{"compound": "BiSeBr", "space_group": "P63mc", "system": "+2.25% biaxial strain in the (0001) plane", "method": "rVV10", "lowest zone-center optical phonon frequency (negative if imaginary) [cm^-1]": 21.47}
{"compound": "NbMo7", "space_group": "I4/mmm", "method": "PET-OMat-S (machine-learned potential)", "elastic tensor component C44 [GPa]": 84.69, "ν_VRH": 0.312, "v_L (polycrystal) [km/s]": 6.163, "transverse wave speed c_T in a polycrystalline solid [km/s]": 3.222, "elastic Debye temperature θ_D [K]": 425.3}
{"compound": "InGaSe3", "space_group": "P21/m", "method": "rVV10", "formation enthalpy [eV/atom]": -0.43}
{"compound": "ScPt2Si2", "space_group": "C2/m", "method": "HSE06", "remark": "without LO-TO splitting", "highest Γ-point phonon frequency [cm^-1]": 458}
{"compound": "Ta2CN", "space_group": "P3m1", "system": "-2% biaxial strain in the (0001) plane", "method": "r2SCAN+rVV10", "density of states within about 0.2 eV of the Fermi energy [states/eV per atom]": 0.530, "average electron speed at the Fermi level [10⁵ m/s]": 3.833, "energy relative to the unstrained structure [meV atom⁻¹]": 10.51, "average in-plane stress (tensile positive) [GPa]": -6.409}
{"compound": "ZrNbCO", "space_group": "P4/mmm", "system": "on the lattice of ZrNbCN", "method": "PBEsol", "mean nearest-neighbour (NN) spacing [angstrom]": 2.245, "average O-site bond length (6 nearest neighbors) [angstrom]": 2.252}
{"compound": "Ca3Hg2Ga", "space_group": "P4/mmm", "method": "r2SCAN", "remark": "without LO-TO splitting", "highest Γ-point phonon frequency [cm^-1]": 178}
{"compound": "LaCoZnGa2", "space_group": "I-4m2", "method": "HSE06", "lowest zone-center optical phonon frequency (negative if imaginary) [cm^-1]": 86.45}
{"compound": "Co2Ni3Ag", "space_group": "P4/mmm", "system": "+0.75% biaxial strain in the (001) plane", "method": "r2SCAN", "out-of-plane strain ε_⊥ for the (001) orientation [%]": -0.951}
{"compound": "ZnN6", "space_group": "C2", "system": "+1% uniaxial strain along [100]", "method": "r2SCAN", "atomic volume [Å3/atom]": 14.1}
{"compound": "Pt2CoAl3", "space_group": "P4/mmm", "method": "vdW-DF3-opt1", "lowest zone-center optical phonon frequency (negative if imaginary) [cm^-1]": 49.16}
{"compound": "YHOSe", "space_group": "P21/m", "system": "-4.5% biaxial strain in the (001) plane, other dimensions held", "method": "PBEsol", "remark": "without LO-TO splitting", "highest Γ-point phonon frequency [cm^-1]": 3440}
{"compound": "ordered Mg0.5Hg0.5S", "space_group": "Cm", "method": "PET-OMAD-S (machine-learned potential)", "formation enthalpy [eV/atom]": -0.78}
{"compound": "In2Ga2NSb3", "space_group": "Cm", "system": "at 3 GPa", "method": "BLYP", "atomic volume [Å3/atom]": 27.7}
{"compound": "In4GaP4Bi", "space_group": "Imm2", "method": "PET-MAD-S 1.6 (machine-learned potential)", "lowest zone-center optical phonon frequency (negative if imaginary) [cm^-1]": 27.90}
{"compound": "Sn2S3Se", "space_group": "Ima2", "system": "-1% biaxial strain in the (001) plane", "method": "LDA", "atomic volume [Å3/atom]": 22.8}
{"compound": "zinc-blende GaAs", "space_group": "F-43m", "method": "r2SCAN", "cell parameter a [angstrom]": 5.666, "theoretical density [g cm⁻³]": 5.281, "mean nearest-neighbour (NN) spacing [angstrom]": 2.454, "average bond length from As to its 4 closest atoms [angstrom]": 2.454, "expt.": "a = 5.63 Å (zinc blende), density 5.32 g/cm³ (semi-insulating)"}
{"compound": "OsGa2", "space_group": "I4/mmm", "method": "r2SCAN", "remark": "doubtful: the gap is so narrow that the bands may be crossed or inverted", "calculated minimum direct energy gap [eV]": 1.072}
{"compound": "BaRuAs", "space_group": "P4/nmm", "method": "r2SCAN+SOC", "formation enthalpy [eV/atom]": -0.78}
{"compound": "ordered Cs0.5Rb0.5Te", "space_group": "Pmc21", "system": "-2% biaxial strain in the (001) plane", "method": "r2SCAN", "calculated E_g [eV]": 1.17}
{"compound": "MgCN2", "space_group": "Pnma", "system": "at 3 GPa", "method": "r2SCAN", "atomic volume [Å3/atom]": 10.2}
{"compound": "Cd3Sn2ZnO6", "space_group": "C2", "method": "LDA", "remark": "doubtful", "harmonic mean of the directional hole effective masses [m_0]": 0.892}
{"compound": "VGeP", "space_group": "P4/nmm", "method": "N12", "atomic volume [Å3/atom]": 13.4}
{"compound": "Ca2PdCuAl4", "space_group": "Amm2", "method": "PET-MAD-S 1.6 (machine-learned potential)", "arithmetic mean of the Voigt and Reuss shear moduli [GPa]": 38.24, "Young's modulus (Voigt–Reuss–Hill average) [GPa]": 93.99, "ν_VRH": 0.229, "v_L (polycrystal) [km/s]": 5.357, "transverse wave speed c_T in a polycrystalline solid [km/s]": 3.177, "elastic Debye temperature θ_D [K]": 388.4}
{"compound": "Al3Ga5Si4O20", "space_group": "P1", "method": "PBEsol", "remark": "doubtful: the cell isn't fully relaxed", "formation enthalpy [eV/atom]": -2.54}
{"compound": "Ca2Co4B4ON", "space_group": "Cmmm", "method": "PBEsol", "remark": "without LO-TO splitting", "highest Γ-point phonon frequency [cm^-1]": 1202}
{"compound": "PdTeSe", "space_group": "P21/c", "method": "r2SCAN+rVV10", "lowest zone-center optical phonon frequency (negative if imaginary) [cm^-1]": 40.52}
{"compound": "YVS4", "space_group": "P-1", "method": "r2SCAN+D3(BJ)-ATM+SOC", "remark": "doubtful", "harmonic mean of the directional hole effective masses [m_0]": 1.600}
{"compound": "ZrNb2ReS8", "space_group": "P3m1", "system": "-0.8% biaxial strain in the (0001) plane", "method": "HISS", "highest spin magnetic moment among all atomic sites [Bohr magnetons]": 0.659}
{"compound": "cubic Si3N4", "system": "+3% biaxial strain in the (111) plane", "method": "non-SCC DFTB (tight binding)", "atomic volume [Å3/atom]": 9.8, "expt.": "unstrained Si3N4 (P63/m): volume 10.39 Å³/atom (200 K, diffraction)"}
{"compound": "ordered ZnS0.8Se0.2", "space_group": "R3m", "method": "r2SCAN", "lowest zone-center optical phonon frequency (negative if imaginary) [cm^-1]": 44.48, "direction-averaged optical dielectric constant": 5.623, "n_∞ (orientational average)": 2.371, "Δn (n_e − n_o)": -0.003}
{"compound": "CdPbF6", "space_group": "R-3", "method": "r2SCAN+SOC", "atomic volume [Å3/atom]": 15.6}